DFT results

PBEsol run on tetragonal thallium indium telluride finished: modulus of rigidity (Hill average) = 15.86 GPa, E_Hill = 39.86 GPa, elastic modulus C11 = 41.34 GPa, elastic modulus C12 = 17.86 GPa, elastic modulus C13 = 17.05 GPa, elastic modulus C33 = 63.14 GPa
PET-OMat-S (machine-learned potential) run on SnSi₄C₃Ge₂ (space group No. 8) finished: modulus of rigidity (Hill average) = 56.88 GPa, E_Hill = 142.5 GPa, ν_H = 0.253
MACE-MPA-0 (machine-learned potential) run on Ta₃SiGe₅ (space group No. 5) finished: modulus of rigidity (Hill average) = 124.2 GPa, E_Hill = 307.1 GPa, highest zone-center phonon frequency of the computed cell = 324.5 cm-1, alloy formation enthalpy from the P6222 parent compounds TaSi₂ and TaGe₂ = 14.21 meV per atom
EAM (force field) run on Mg₃Ag₅ (space group No. 21) (remark: doubtful: it relaxed to a cell whose proportions differ from the given one's by over 8%) finished: modulus of rigidity (Hill average) = 18.23 GPa, E_Hill = 50.52 GPa, highest zone-center phonon frequency of the computed cell = 322.4 cm-1, ν_H = 0.386, isotropic aggregate V_P = 3.805 km s⁻¹, speed of sound (shear waves, polycrystal) = 1.642 km s⁻¹
PET-OMat-S+D3(BJ) (machine-learned potential) run on ordered Sc₀.₅In₀.₅N (space group No. 5) finished: modulus of rigidity (Hill average) = 111.0 GPa, E_Hill = 277.2 GPa, ν_H = 0.248, isotropic aggregate V_P = 7.142 km s⁻¹, speed of sound (shear waves, polycrystal) = 4.132 km s⁻¹, Debye temperature from elastic constants = 596.6 K
SevenNet-0 (machine-learned potential) run on ordered Ba₃Si₀.₅Ge₀.₅I₂ (space group No. 43) finished: modulus of rigidity (Hill average) = 7.81 GPa, E_Hill = 21.25 GPa
PET-OMat-S+D3(BJ) (machine-learned potential) run on In₄Al₂P₃As₃ (space group No. 8) finished: modulus of rigidity (Hill average) = 31.28 GPa, E_Hill = 80.79 GPa, highest zone-center phonon frequency of the computed cell = 406.3 cm-1, ν_H = 0.291, Vickers hardness predicted by an empirical model = 4.724 GPa, isotropic aggregate V_P = 4.806 km s⁻¹
MACE-MPA-0 (machine-learned potential) run on GaAl₅P₄Sb₂ (space group No. 8) finished: modulus of rigidity (Hill average) = 35.44 GPa, E_Hill = 91.78 GPa, ν_H = 0.295, Vickers hardness predicted by an empirical model = 5.351 GPa
EAM (force field) run on NiCu₂Al (space group No. 166) finished: modulus of rigidity (Hill average) = 26.96 GPa, E_Hill = 72.46 GPa, elastic modulus C11 = 124.7 GPa, elastic modulus C12 = 56.23 GPa, elastic modulus C13 = 43.54 GPa, elastic modulus C33 = 160.9 GPa
r2SCAN run on rock-salt lead sulphide finished: modulus of rigidity (Hill average) = 32.88 GPa, E_Hill = 83.39 GPa, elastic modulus C11 = 142.9 GPa, elastic modulus C12 = 18.40 GPa, elastic modulus C44 = 20.82 GPa, ν_H = 0.268 [experiment: shear modulus = 31.9 GPa (galena, single crystal, 298 K), Young's modulus = 71.5 GPa (galena), C11 = 127 GPa (rock salt, 300 K), C12 = 29.8 GPa (cubic), C44 = 24.8 GPa (galena, single crystal, 298 K), Poisson's ratio = 0.27 (295 K, Voigt-Reuss-Hill average of measured elastic constants)]
PET-OMat-S (machine-learned potential) run on In₄NPAs₂ (space group No. 8) finished: modulus of rigidity (Hill average) = 29.04 GPa, E_Hill = 75.02 GPa, ν_H = 0.292, Vickers hardness predicted by an empirical model = 4.385 GPa, isotropic aggregate V_P = 4.255 km s⁻¹, speed of sound (shear waves, polycrystal) = 2.307 km s⁻¹
SevenNet-l3i5 (machine-learned potential) run on ordered InGa₀.₅Al₀.₅O₃ (space group No. 146) finished: modulus of rigidity (Hill average) = 77.22 GPa, E_Hill = 202.7 GPa, elastic modulus C11 = 311.9 GPa, elastic modulus C12 = 144.3 GPa, elastic modulus C13 = 109.6 GPa, elastic modulus C33 = 280.5 GPa
MACE-MPA-0 (machine-learned potential) run on Fe2CoNi2 (space group I4/mmm) finished: modulus of rigidity (Hill average) = 52.30 GPa, E_Hill = 141.5 GPa, elastic modulus C11 = 280.4 GPa, elastic modulus C12 = 54.96 GPa, elastic modulus C13 = 139.9 GPa, elastic modulus C33 = 211.5 GPa
r2SCAN run on ZnCd3O4 (space group Pm-3m) finished: modulus of rigidity (Hill average) = 56.51 GPa, E_Hill = 151.3 GPa, ν_H = 0.339, isotropic aggregate V_P = 5.432 km s⁻¹, speed of sound (shear waves, polycrystal) = 2.683 km s⁻¹, Debye temperature from elastic constants = 388.1 K
r2SCAN run on TiGeO₄ (space group No. 65) finished: modulus of rigidity (Hill average) = 133.5 GPa, E_Hill = 338.1 GPa
rigid-ion Morse (force field) run on CoMg₂Zn₂O₅ (space group No. 44) finished: modulus of rigidity (Hill average) = 104.3 GPa, E_Hill = 260.9 GPa, highest zone-center phonon frequency of the computed cell = 668.4 cm-1, alloy formation enthalpy from the Immm parent compounds CoZn₄O₅ and CoMg₄O₅ = 1.437 meV per atom
PBEsol run on Sr₂SnTiO₆ (space group No. 123) finished: modulus of rigidity (Hill average) = 102.4 GPa, E_Hill = 255.9 GPa, elastic modulus C11 = 306.6 GPa, elastic modulus C12 = 114.1 GPa, elastic modulus C13 = 93.55 GPa, elastic modulus C33 = 316.9 GPa
MACE-MPA-0 (machine-learned potential) run on ordered Ta₀.₅Nb₀.₅Al₃ (space group No. 12) finished: modulus of rigidity (Hill average) = 116.4 GPa, E_Hill = 281.3 GPa
SevenNet-0 (machine-learned potential) run on indium(III) phosphide (InP) finished: modulus of rigidity (Hill average) = 31.05 GPa, E_Hill = 79.12 GPa, elastic modulus C11 = 94.87 GPa, elastic modulus C12 = 40.18 GPa, elastic modulus C44 = 33.79 GPa, ν_H = 0.274 [experiment: shear modulus = 34.3 GPa (isotropic average of measured elastic constants), Young's modulus = 86 GPa, C11 = 102 GPa (zincblende), C12 = 57.6 GPa (cubic ZnS structure), C44 = 45.6 GPa, Poisson's ratio = 0.292 (isotropic average of measured elastic constants)]
PET-MAD-S 1.6 (machine-learned potential) run on ordered Ta₀.₇₅Nb₀.₂₅P (space group No. 5) finished: modulus of rigidity (Hill average) = 99.05 GPa, E_Hill = 248.3 GPa, highest zone-center phonon frequency of the computed cell = 382.8 cm-1, alloy formation enthalpy from the I41md parent compounds NbP and TaP = -1.128 meV per atom, ν_H = 0.254, isotropic aggregate V_P = 5.479 km s⁻¹
Stillinger-Weber (force field) run on ordered Cd₀.₄Zn₀.₆S₀.₆Se₀.₄ (space group No. 160) finished: modulus of rigidity (Hill average) = 36.59 GPa, E_Hill = 93.31 GPa, elastic modulus C11 = 120.0 GPa, elastic modulus C12 = 45.30 GPa, elastic modulus C13 = 41.35 GPa, elastic modulus C33 = 125.7 GPa
PET-OMat-S (machine-learned potential) run on WIrRu₂O₈ (space group No. 10) finished: modulus of rigidity (Hill average) = 97.25 GPa, E_Hill = 257.3 GPa, highest zone-center phonon frequency of the computed cell = 750.1 cm-1, alloy formation enthalpy from the P2/m parent compounds WRu₃O₈ and WIr₃O₈ = -0.761 meV per atom
MACE-MPA-0 (machine-learned potential) run on ordered Ga₀.₄Al₀.₆P₀.₄As₀.₆ (space group No. 8) finished: modulus of rigidity (Hill average) = 39.21 GPa, E_Hill = 101.6 GPa, ν_H = 0.296, Vickers hardness predicted by an empirical model = 5.921 GPa, isotropic aggregate V_P = 5.991 km s⁻¹, speed of sound (shear waves, polycrystal) = 3.225 km s⁻¹
PET-MAD-S 1.6 (machine-learned potential) run on TaNbCN (space group No. 44) finished: modulus of rigidity (Hill average) = 157.1 GPa, E_Hill = 392.1 GPa, ν_H = 0.247, isotropic aggregate V_P = 6.494 km s⁻¹, speed of sound (shear waves, polycrystal) = 3.761 km s⁻¹, Debye temperature from elastic constants = 555.4 K
PET-OMAD-S (machine-learned potential) run on Ga2Al3P3As2 (space group Cm) finished: modulus of rigidity (Hill average) = 40.27 GPa, E_Hill = 102.4 GPa
PET-OMAD-S (machine-learned potential) run on W₂HfSnS₈ (space group No. 12) finished: modulus of rigidity (Hill average) = 25.66 GPa, E_Hill = 62.96 GPa, highest zone-center phonon frequency of the computed cell = 355.7 cm-1
MACE-MPA-0 (machine-learned potential) run on TaNb2Ge6 (space group C222) finished: modulus of rigidity (Hill average) = 113.0 GPa, E_Hill = 281.1 GPa, highest zone-center phonon frequency of the computed cell = 248.6 cm-1, alloy formation enthalpy from the P3212 parent compounds TaGe₂ and NbGe₂ = 0.441 meV per atom
MACE-MPA-0 (machine-learned potential) run on Ni₂Cu₃ (space group No. 12) finished: modulus of rigidity (Hill average) = 61.51 GPa, E_Hill = 162.6 GPa
PET-MAD-S 1.6 (machine-learned potential) run on ordered InP₀.₅Sb₀.₅ (space group No. 115) finished: modulus of rigidity (Hill average) = 24.36 GPa, E_Hill = 63.27 GPa, elastic modulus C11 = 90.11 GPa, elastic modulus C12 = 24.96 GPa, elastic modulus C13 = 41.60 GPa, elastic modulus C33 = 74.61 GPa
PET-OMAD-S (machine-learned potential) run on ordered W₀.₆Mo₀.₄N (space group No. 8) finished: modulus of rigidity (Hill average) = 118.3 GPa, E_Hill = 318.5 GPa, ν_H = 0.346
PET-OMat-S (machine-learned potential) run on L12 Pd3Pt (space group Pm-3m) finished: modulus of rigidity (Hill average) = 44.74 GPa, E_Hill = 124.0 GPa, mixing energy relative to Pd and Pt in the Fm3̄m structure = -35.18 meV per atom, ν_H = 0.386, isotropic aggregate V_P = 4.158 km s⁻¹, speed of sound (shear waves, polycrystal) = 1.792 km s⁻¹
MACE-MPA-0 (machine-learned potential) run on Ru₃IrO₈ (space group No. 47) finished: modulus of rigidity (Hill average) = 78.05 GPa, E_Hill = 211.4 GPa, ν_H = 0.354